Formula	Space group	System	experiment	Functional	Result
Ti3Cu3Sb4	R-3m, rhombohedral	-	-	r²SCAN+rVV10	theoretical bandgap 0.0 eV
InThMo2N5	P21/m, monoclinic	-	-	r2SCAN	total magnetic moment per atom 0.0 μB/atom
Cs2Ag4CdFe6F26	C2/m	-	-	HSE06	theoretical bandgap 2.4 eV
ScMoN2	P-4m2, tetragonal	-	-	r2SCAN	E_f -1.4 eV per atom
TiTa2O6	C2/m, monoclinic	-	-	r²SCAN+U	energy lowering from the most stable collinear to a spiral spin structure 0.0 meV per magnetic atom; proportion of the spin-twist energy penalty cancelled by competing interactions 20 %; canting angle from collinear alignment of the spin spiral's closest spins that rotate relative to each other 0.00 °; twist rate of the spin spiral 0 ° per nm
TiRuO4	P-421m, tetragonal	-	-	r²SCAN+U	maximum local magnetic moment 0.98 Bohr magnetons; μ_0M 0.00 T; energy of the lowest non-ferromagnetic order relative to the ferromagnetic state -156 meV per magnetic atom
Cr5O12	Pbcn, orthorhombic	-	-	r²SCAN+U	total magnetic moment per atom 0.0 μB/atom
Fe2WO6	Cmc21, orthorhombic	-	-	r²SCAN+U	theoretical smallest direct band-gap energy E_g,dir 2.37 eV
Fe2W2O9	C2/c, monoclinic	-	-	r²SCAN+U	E_f -2.0 eV per atom
FePd2Al4	R-3m	-	-	r2SCAN	maximum local magnetic moment 1.82 Bohr magnetons; μ_0M 0.00 T; unsigned degree of spin polarisation at E_F 0.00 %; energy of the lowest non-ferromagnetic order relative to the ferromagnetic state -80.9 meV per magnetic atom
Ag2Se	I4/m	-	Ag2Se (P212121): formation enthalpy = -42.8 kJ/mol, or -0.148 eV per atom (at 298 K, by solid-state galvanic cell measurements)	r2SCAN	E_f -0.1 eV per atom
MoCrRh6	P-6m2, hexagonal	(10-10) face	-	r²SCAN+rVV10	surface formation energy 2.9 J/m2